Calculated properties

Within hybrid DFT (HSE06), Sn3Pb3S2Te4 (Pm) (+0.5% uniaxial strain parallel to [100]) is found to have a computed energy band gap of 0.3 eV.

Au6Cd (R-3) was studied in DFT (PBEsol), where its computed energy band gap equals 0.0 eV.

MgCu7S5Se3 (P3m1) was studied in hybrid DFT (HSE06), where its mean density of states in a window of roughly ±0.4 eV centred on E_F equals 0.604 states/eV per atom.

C4F6 (R-3m) (+1% equibiaxial strain in (0001)) was studied in HSE06+D3, where its wavenumber of the lowest-lying optical phonon at the Brillouin zone centre (negative if imaginary) equals -42.71 cm-1.

V5Te2 (I4/mmm) was studied in vdW-DF3-opt1, where its mean atomic volume equals 17 Å³ per atom.

Within GFN1-xTB (tight binding), WMo3Se8 (P-6m2) (-1% biaxial strain in the (0001) plane) (remark: doubtful: it relaxed to a cell whose proportions differ from the given one's by over 8%) is found to have a harmonic mean of the directional hole effective masses of 0.946 mₑ, a ΔE vs. the undeformed cell of 2.073 meV atom⁻¹ and an average in-plane stress (tensile positive) of -1.715 GPa.

Within DFT (PBEsol), Mn3ZnGe2 (P6/mmm) (remark: doubtful) is found to have a magnetic moment of 0.8 μ_B/atom.

hemusite (Cu6SnMoS8) (P = 4 GPa) was studied in AM05, where its computed lowest direct bandgap equals 0.874 eV.

Within PET-MAD-S 1.6 (machine-learned potential), Zr6RuRh (I4/mmm) (-1.2% equibiaxial strain in (001)) is found to have a mean atomic volume of 20 Å³ per atom.

1T-titanium disulphide was studied in rev-vdW-DF2, where its mean density of states in a window of roughly ±0.2 eV centred on E_F equals 0.180 states/eV per atom and its mean carrier speed at the Fermi energy equals 2.914 10⁵ m/s.

K2PdMg2Cl8 (C2/m) was studied in hybrid DFT (HSE06) (remark: doubtful), where its effective mass of electrons equals 3.15 mₑ.

Within hybrid DFT (HSE06), La2Ag3Au (Pmm2) is found to have a computed energy band gap of 0.0 eV.

CaZnSn4 (Immm) was studied in DFT (r2SCAN), where its ΔH_f equals -0.2 eV atom⁻¹.

TaMoS2Se2 (R3m) was studied in DFT-LDA (remark: doubtful: it includes the strain energy of another functional's geometry), where its ΔH_f equals -0.9 eV atom⁻¹.

Within DFT (r2SCAN), Ba2LaTaO6 (P21/c) (+2.4% (010) biaxial strain, out-of-plane dimension fixed) is found to have a computed energy band gap of 4.0 eV.

Within DFT (PBEsol), TiV3O8 (Pm) (shear strain of +1.2% between the [100] and [010] directions) is found to have a magnetic moment of 0.2 μ_B/atom.

Within DFT (r2SCAN), SrPd4O8 (R-3m) is found to have a lattice constant a of 6.200 Å, a c-axis length of 17.70 Å, a D_calc of 5.420 g/cm^3, a mean NN distance of 2.081 Å, a smallest first-neighbour distance of palladium of 2.026 Å and a distance from Pd to its farthest first-shell neighbor of 2.142 Å.

Within rVV10, SnCl3F3Si (C2/m) (remark: doubtful) is found to have a harmonic mean of the directional hole effective masses of 3.310 mₑ.

Within DFT (PBEsol), CsBrCl2 (P63/mmc) (+3% biaxial strain in the (0001) plane, other dimensions held) is found to have an effective mass of electrons of 1.63 mₑ.

MnZnCu2Te4 (P-42m) was studied in PET-OMat-S (machine-learned potential) (remark: not the ground state), where its elastic Debye temperature θ_D equals 155.6 K.

Within DFT (PBEsol), cubic BaNbO3 (+1% equibiaxial strain in (110)) is found to have a mean density of states in a window of roughly ±0.2 eV centred on E_F of 0.247 states/eV per atom, a ΔE vs. the undeformed cell of 2.385 meV atom⁻¹ and an average in-plane stress (tensile positive) of 3.096 GPa.

Within GFN1-xTB (tight binding), orthorhombic Bi2Se3 (Pnma) (remark: doubtful: it relaxed to a cell whose proportions differ from the given one's by over 8%) is found to have a mean atomic volume of 25 Å³ per atom. Measurements on it find a volume of 28.11 Å³/atom (diffraction).

Within N12, Zr2MoAg (P4/mmm) is found to have a ΔH_f of -0.1 eV atom⁻¹.

Within HSE06+BSE, CuAgN2C2O2 (P-1) (remark: doubtful: the result may have an error that comes from the set-up or the analysis) is found to have an E_B of the lowest-lying direct exciton of 0.479 eV.